Calculated properties

At the r²SCAN level, cubic PtV3N (space group #221) shows a largest atomic moment of 0.91 μB, a magnetisation of 0.00 T, a size of the spin polarisation at Fermi level of 0.00 % and a lead of parallel spins over the best other order of -45 meV per magnetic atom.

According to r²SCAN, hexagonal Os7V2C (space group #187) (remark: the magnetic order is undecided) has a largest atomic moment of 1.14 μB, a magnetisation of 0.00 T, a size of the spin polarisation at Fermi level of 0.00 % and a lead of parallel spins over the best other order of -1 meV per magnetic atom.

According to r²SCAN+U, orthorhombic CuK2O2 (space group #71) has a largest atomic moment of 0.59 μB, a magnetisation of 0.00 T and a lead of parallel spins over the best other order of -5 meV per magnetic atom.

When LiNiPO4 (olivine, Pnma) is measured, the ordered moment is 2.2 μB (for Ni). At the r²SCAN+U level, beta′-lithium nickel phosphate shows a largest atomic moment of 1.73 μB, a magnetisation of 0.00 T and a lead of parallel spins over the best other order of -7 meV per magnetic atom.